Calculated properties

1. Ru₂Se₄Sn [Aea2, No. 41], spin-unpolarized: r2SCAN+rVV10 energy of formation -0.26 eV per atom
2. Ga₂InMnTi₄ [P4/mmm, No. 123], double counting: fixed, bands: r2scan, kelvin: 600: r2SCAN+DMFT at 600 K with a fixed double counting, paramagnetic paramagnet's gap by DMFT 0.0 eV, mass enhancement by DMFT 1.43, electronic heat capacity coefficient γ by DMFT, per formula unit 37.2 mJ/(mol K²), paramagnet's largest lasting local moment along one axis by DMFT 0.66 μB, largest instantaneous local moment along one axis by DMFT 1.93 μB
3. Ta9Ir2Cu [P-3c1], (10-14) surface: r2SCAN meta-GGA work function 4.07 eV
4. Co₂Ni₆Si₂V [Immm, No. 71]: r2SCAN meta-GGA energy of formation -0.27 eV per atom
5. SrAu2S2 [I41/amd]: r2SCAN meta-GGA volume 24.4 Å³ per atom
6. Be₂GeN₂O [C2, No. 5]: r2SCAN meta-GGA energy of formation -1.43 eV per atom
7. Cr₃NiO₆ [R3, No. 146]: r2SCAN+U density 5.36 g/cm³, energy above competing phases 28 meV/atom
8. AlBiGaLiMgPb [P3, No. 143]: r2SCAN meta-GGA density 6.14 g/cm³, energy above competing phases 77 meV/atom, cohesive energy 2.66 eV/atom, states at Fermi level 0.20 per eV per atom
9. C11b Ni₂Ta: r2SCAN meta-GGA volume 12.9 Å³ per atom [expt.: volume 13.23 Å³/atom (diffraction)]
10. BeO [F4̄3m, No. 216]: HSE06 hybrid DFT computed least direct gap 9.52 eV [expt.: BeO (wurtzite, P63mc): band gap 10.63 eV (77 K, direct)]
11. MgNi₅Sc [R3̄m, No. 166]: r2SCAN meta-GGA (remark: the magnetic order is undecided) net moment 0.17 μB per atom
12. Zr4C3 [R-3m]: r2SCAN meta-GGA largest atomic moment 0.09 μB, magnetisation 0.00 T, size of the spin polarisation at Fermi level 0.00 %, lead of parallel spins over the best other order -10 meV per magnetic atom
13. Mn3NiSi4 [P21]: r2SCAN meta-GGA shear modulus 101 GPa, Young's modulus 254 GPa
14. Mn₅O₈ [P4₃32, No. 212]: r2SCAN+U energy of formation -1.93 eV per atom
15. HfTa2Sn3 [Cmmm]: r2SCAN meta-GGA net moment 0.00 μB per atom
16. BCoGa [Immm, No. 71]: r2SCAN meta-GGA (remark: the magnetic order is undecided) largest atomic moment 0.52 μB, magnetisation 0.00 T, size of the spin polarisation at Fermi level 0.00 %, lead of parallel spins over the best other order -4 meV per magnetic atom
17. Fe₃N₄Zn [P4̄3m, No. 215], double counting: following, bands: pbesol, kelvin: 600: PBEsol+DMFT at 600 K, paramagnetic paramagnet's gap by DMFT 0.0 eV, paramagnet's largest lasting local moment along one axis by DMFT 3.90 μB, largest instantaneous local moment along one axis by DMFT 4.02 μB
18. LaVS4 [P-1]: r2SCAN+rVV10 volume 21.4 Å³ per atom
19. BiHgNa (201) [Pnma, No. 62]: r2SCAN+rVV10 surface energy 0.40 J/m²
20. MnN2 [Pa-3]: r2SCAN meta-GGA net moment 1.00 μB per atom
21. MnFe2Pd [P4mm]: r2SCAN meta-GGA (remark: the magnetic order is undecided) net moment 0.00 μB per atom
22. MnCrF7 [C2221]: r2SCAN+U+rVV10 computed band gap 2.15 eV
23. Co₂IrMn [P4/mmm, No. 123]: r2SCAN meta-GGA density 12.33 g/cm³, energy above competing phases 16 meV/atom, cohesive energy 5.17 eV/atom, states at Fermi level 0.73 per eV per atom
24. H₆NiV₂ [Immm, No. 71]: r2SCAN meta-GGA density 4.87 g/cm³, energy above competing phases 37 meV/atom, cohesive energy 3.27 eV/atom, states at Fermi level 0.22 per eV per atom